First-principles data

We ran r²SCAN+U on triclinic AgCoF6 in P-1 and found that its net magnetization is 0.25 Bohr magnetons per atom.

When Zn5TeSe4 in I-4 is calculated with r²SCAN+rVV10, the net magnetization is 0.00 Bohr magnetons per atom.

When orthorhombic Tb2Se3 in Pnma is calculated with HSE06+D3 (remark: 4f moments left out), the net magnetization is 0.00 Bohr magnetons per atom.

When rhombohedral V4Mo3Al in R3m is calculated with r²SCAN (remark: the magnetic order is undecided), the net magnetization is 0.08 Bohr magnetons per atom.

We ran r²SCAN on tetragonal SrNiSi3 in I4mm and found that its net magnetization is 0.00 Bohr magnetons per atom.

We ran r²SCAN on tetragonal Nb5Sb4 in I4/m and found that its net magnetization is 0.00 Bohr magnetons per atom.

We ran r²SCAN on cubic Sc4PS3 in Pm-3m and found that its net magnetization is 0.00 Bohr magnetons per atom.

When monoclinic TiSe3 in P2_1/m is calculated with optB86b-vdW, the net magnetization is 0.00 Bohr magnetons per atom.

When Cd3MnS4 in P-43m is calculated with HSE06, the net magnetization is 0.00 Bohr magnetons per atom.

We ran r²SCAN on monoclinic Cu2MgSiSeS3 in Cm and found that its net magnetization is 0.00 Bohr magnetons per atom.

When MoFeSi in Pnma is calculated with r²SCAN, the net magnetization is 0.00 Bohr magnetons per atom.

We ran r²SCAN+U on Cu2CoSiO5 in C2/m and found that its net magnetization is 0.00 Bohr magnetons per atom.

When A-site-ordered perovskite NaCu3Ru4O12 is calculated with r²SCAN, the net magnetization is 0.30 Bohr magnetons per atom.

We ran r²SCAN on rhombohedral SrZn(CO3)2 in R-3 and found that its net magnetization is 0.00 Bohr magnetons per atom.

We ran r²SCAN on hexagonal Na2S in P6_3/mmc and found that its net magnetization is 0.00 Bohr magnetons per atom.

We ran r²SCAN on Ba2B10O17 in P-1 and found that its net magnetization is 0.00 Bohr magnetons per atom.

When wurtz-stannite Cu2MgSiS4 is calculated with HSE06, the net magnetization is 0.00 Bohr magnetons per atom.

We ran r²SCAN on monoclinic Li3Zn2SbO6 in C2/m and found that its net magnetization is 0.00 Bohr magnetons per atom.

When Er4RhTe3 in P2/c is calculated with r²SCAN+rVV10 (remark: 4f moments left out), the net magnetization is 0.00 Bohr magnetons per atom.

When monoclinic Rb2Th(AsO4)2 in P2_1/c is calculated with r²SCAN+rVV10, the net magnetization is 0.00 Bohr magnetons per atom.

When monoclinic BaSe2O5 in P2_1/c is calculated with r²SCAN, the net magnetization is 0.00 Bohr magnetons per atom.

We ran r²SCAN on tetragonal Mn2TiGa in P4/mmm and found that its net magnetization is 0.89 Bohr magnetons per atom.

We ran r²SCAN on antiperovskite Mn3RhN in Pm-3m and found that its net magnetization is 0.00 Bohr magnetons per atom.

We ran r²SCAN+rVV10 on triclinic Ca2TiSnSi2O10 in P-1 and found that its net magnetization is 0.00 Bohr magnetons per atom.

We ran r²SCAN+rVV10 on HgInAsSe in R3m and found that its net magnetization is 0.00 Bohr magnetons per atom.

We ran r²SCAN on orthorhombic ZrTi2N3 in Immm and found that its net magnetization is 0.00 Bohr magnetons per atom.

When isoferroplatinum (FePt3) is calculated with r²SCAN, the net magnetization is 0.00 Bohr magnetons per atom. As measured, Fe0.25Pt0.75 (alloy, Fm-3m) has a saturation moment per atom of 0.94 μB (4.2 K, magnetization).

When orthorhombic Rh2CuZn3 in Cmmm is calculated with r²SCAN, the net magnetization is 0.00 Bohr magnetons per atom.

When Ti5Sb in Cmmm is calculated with r²SCAN, the net magnetization is 0.00 Bohr magnetons per atom.

We ran r²SCAN on orthorhombic Sc2Se3 in Fddd and found that its net magnetization is 0.00 Bohr magnetons per atom.

We ran r²SCAN on Na2ZrTeO6 in R-3 and found that its net magnetization is 0.00 Bohr magnetons per atom.

We ran r²SCAN on cubic ZnBe3Te4 in P-43m and found that its net magnetization is 0.00 Bohr magnetons per atom.